DFT results

PET-OMat-S (machine-learned potential) predicts that IrPt₂Sn₄ (R-3m) has a volume of 21.6 Å³ per atom.

r2SCAN meta-GGA predicts that RbMnP (P4/nmm) has a volume of 28.0 Å³ per atom.

r2SCAN meta-GGA gives GdPd2Si (Pnma) a volume of 17.8 Å³ per atom.

GGA-PBEsol predicts that CoNi (Pnma) has a volume of 10.4 Å³ per atom.

GGA-PBEsol gives KLuO₂ (P6₃/mmc) a volume of 15.0 Å³ per atom.

HSEsol predicts that Al₈Ga₃InY₄ (I4/mmm) has a volume of 19.1 Å³ per atom.

SevenNet-0 (machine-learned potential) gives CFe₃Mg (Pm-3m) a volume of 11.1 Å³ per atom.

PET-OMAD-S (machine-learned potential) predicts that ZnMoO4 (P2/c) has a volume of 10.8 Å³ per atom. In experiments on ZnMoO4 (P-1), the volume is 14.27 Å³/atom (diffraction).